DFT results

Li4CrF7 in F-43m
functional: PBE+U
net magnetic moment μ: 0.25 μB per atom

ordered In0.5Al0.5N in P3m1
functional: AM05
effective mass of electrons: 0.14 m_0

La2TiGaO6 in P4/mmm, at 20 GPa
functional: HSE
computed E_gap: 0.00 eV

InB2N3 in Fmm2
functional: rev-vdW-DF2
cell volume per atom: 11.0 Å3/atom

LaB6 in Pm-3m, at a pressure of 4 GPa
functional: r²SCAN
remark: without LO-TO splitting
highest phonon wavenumber at q = 0 (without LO–TO splitting): 1305 cm^-1
measured: LaB6 (Pm-3m) at ambient pressure: highest zone-centre phonon = 1258 cm⁻¹ (single crystal, A1g mode, highest of the Raman-active modes, Raman scattering)

Ni3ISn2N in R3m
functional: MACE-MPA-0 (machine-learned potential)
second-order elastic constant C44: 25.79 GPa

ordered ZnGeSe1.5Te1.5 in Cm
functional: PBE+D3(BJ)
remark: doubtful
density of states N(E) averaged over approximately E_F ± 0.2 eV: 0.347 states/eV per atom

MoSTe in R3m, +2.4% biaxial strain in the (0001) plane
functional: r²SCAN+rVV10
strain energy E_s: 15.21 meV atom⁻¹
average in-plane stress (tensile positive): 4.583 GPa

ordered Ge0.2Si0.8C in R3m
functional: GGA-PBE
ρ_calc: 3.756 g cm⁻³
average distance from each atom to its closest neighbor: 1.904 Å
a: 3.127 Å
cell parameter along the c axis: 38.39 Å
average nearest-neighbor distance at the 4-coordinate Ge site: 1.956 Å

GeZrO4 in Cmmm
functional: LDA
harmonic mean of the directional hole effective masses: 1.659 m_0
Hill shear modulus: 111.2 GPa
isotropic Young's modulus in the Voigt–Reuss–Hill (VRH) scheme: 288.5 GPa
Hill-averaged Poisson ratio: 0.298
longitudinal wave velocity of the polycrystalline aggregate: 8.203 km s⁻¹

TiS2, freestanding sheet
functional: GGA-PBEsol
average two-dimensional elastic modulus E_2D: 81.46 N/m

berthierite (FeSb2S4) in Pnma, biaxially strained by +2.4% in the (001) plane
functional: LDA
remark: doubtful: the gap is so narrow that the bands may be crossed or inverted
computed minimum direct band gap: 0.391 eV

wurtzite GaAs in P63mc
functional: GFN1-xTB (tight binding)
cell volume per atom: 24.1 Å3/atom
measured: GaAs (F-43m): volume = 22.59 Å³/atom (diffraction)

Na4TeO5 in P-1
functional: SevenNet-0 (machine-learned potential)
ΔE_f: -1.57 eV atom⁻¹

ordered CdS0.5Se0.5 in P-4m2
functional: CHGNet 0.3.0 (machine-learned potential)
second-order elastic constant C44: 14.27 GPa
Hill-averaged Poisson ratio: 0.424
longitudinal wave velocity of the polycrystalline aggregate: 3.423 km s⁻¹
transverse elastic wave velocity in the polycrystal: 1.244 km s⁻¹
Debye characteristic temperature from elastic data: 138.6 K

AlGa2ScO6 in Cm
functional: SCAN
remark: doubtful
harmonic mean of the directional hole effective masses: 2.574 m_0